Simulation summary

Within r²SCAN, Mg6Cu2AuBi3 (space group Immm, orthorhombic) is found to have a cell volume per atom of 22.1 Å³/atom.
ordered SnSe0.25Te0.75 (space group Pmmm, orthorhombic) was studied in r²SCAN0+SOC, where its cell volume per atom equals 30.8 Å³/atom.
Within GFN1-xTB (tight binding), In6P5Sb (space group C222, orthorhombic) is found to have a cell volume per atom of 27.6 Å³/atom.
Within PBEsol, AgAuSn8 (space group C222, orthorhombic) (biaxially strained by +2% in the (100) plane) is found to have a cell volume per atom of 25.5 Å³/atom.
Within vdW-DF-C09, MgS (magnesium monosulfide) (space group R3m, rhombohedral) is found to have a cell volume per atom of 23.2 Å³/atom. As measured, MgS (Fm-3m) has a volume of 17.61 Å³/atom (diffraction).
Hg4SeS3 (space group Amm2) was studied in PET-OMat-S (machine-learned potential), where its cell volume per atom equals 29.4 Å³/atom.
Within PBEsol, Na2PbI4 (space group Cmmm, orthorhombic) (biaxially strained by -2.4% in the (001) plane) is found to have a cell volume per atom of 36.4 Å³/atom.
1T-tantalum disulphide (biaxially strained by +1.2% in the (0001) plane) was studied in LDA, where its cell volume per atom equals 18.1 Å³/atom. In the lab, unstrained TaS2 (Fmm2) shows a volume of 35.06 Å³/atom (diffraction).
Within PET-MAD-S 1.6 (machine-learned potential), Sc4InC2S (space group P-6m2, hexagonal) is found to have a cell volume per atom of 17.0 Å³/atom.
Within MS-B86bl, LiLuZn (space group P-62m) is found to have a cell volume per atom of 20.0 Å³/atom.
Within r²SCAN, TiMoAlN (space group P-6m2, hexagonal) is found to have a cell volume per atom of 13.0 Å³/atom.
Within EAM (force field), TiAu4 (space group I4/m) (-1.5% uniaxial strain along [100]) is found to have a cell volume per atom of 17.4 Å³/atom.
TaVPt2Al2 (space group P-4m2) was studied in HISS, where its cell volume per atom equals 17.3 Å³/atom.
Within r²SCAN+rVV10, Mg2Zn5O7 (space group R3m, rhombohedral) is found to have a cell volume per atom of 11.7 Å³/atom.
Within mBEEF, Ir2CdGa (space group P4/mmm, tetragonal) is found to have a cell volume per atom of 14.9 Å³/atom.
Within PBEsol, MgCdO2 (space group I-42d) is found to have a cell volume per atom of 13.9 Å³/atom.
Within BEEF-vdW, CuGaCl4 (space group I-4, tetragonal) is found to have a cell volume per atom of 27.3 Å³/atom. Experiment gives CuGaCl4 (P-42c) a volume of 24.90 Å³/atom (288 K, diffraction).
Within PBEsol, wurtzite AlP (space group P63mc) (at 0.5 GPa) is found to have a cell volume per atom of 20.3 Å³/atom.
ScAg3As2O8 (space group C2/m, monoclinic) was studied in r²SCAN+D3(BJ)-ATM+SOC, where its cell volume per atom equals 13.2 Å³/atom.
Within PBEsol, CsRb3S2 (space group P-4m2) is found to have a cell volume per atom of 39.0 Å³/atom.
Within HSE06, Pb4Se2STe (space group Cm, monoclinic) (ε_[001] = +1%, uniaxial) is found to have a cell volume per atom of 30.0 Å³/atom.
Within PET-OMat-S (machine-learned potential), OsPdAs (space group F-43m, cubic) is found to have a cell volume per atom of 16.3 Å³/atom.
Within r²SCAN, KLu2F7 (space group Cmmm) (remark: doubtful: two programs disagree under PBEsol) is found to have a cell volume per atom of 16.1 Å³/atom.
Within N12, PdAgZn2 (space group Fm-3m, cubic) is found to have a cell volume per atom of 14.7 Å³/atom.
Within SOGGA, Hf2ZrS6 (space group Cm, monoclinic) (ε_[100] = +2%, uniaxial) is found to have a cell volume per atom of 21.5 Å³/atom.
HfSSe (space group C2/m, monoclinic) was studied in rVV10, where its cell volume per atom equals 25.0 Å³/atom.
ZrPd3Au2 (space group Cmmm, orthorhombic) (biaxially strained by -1% in the (001) plane) was studied in r²SCAN, where its cell volume per atom equals 16.4 Å³/atom.
B2AsP (space group R3m, rhombohedral) (1/1 SL) was studied in GFN1-xTB (tight binding), where its cell volume per atom equals 12.5 Å³/atom.
YSc2Pd3 (space group P4/mmm, tetragonal) was studied in LDA, where its cell volume per atom equals 17.9 Å³/atom.
NiAuAl2 (space group R3m) was studied in r²SCAN+rVV10, where its cell volume per atom equals 14.6 Å³/atom.
Within PBEsol, CaWO4 (space group I41/a) (-2% uniaxial strain along [001]) is found to have a cell volume per atom of 12.6 Å³/atom. When unstrained CaWO4 (I41/a) is measured, the volume is 13.04 Å³/atom (298 K, diffraction).
Within r²SCAN+D3(BJ)-ATM, Y2TiNbSi2 (space group P-4m2, tetragonal) is found to have a cell volume per atom of 20.4 Å³/atom.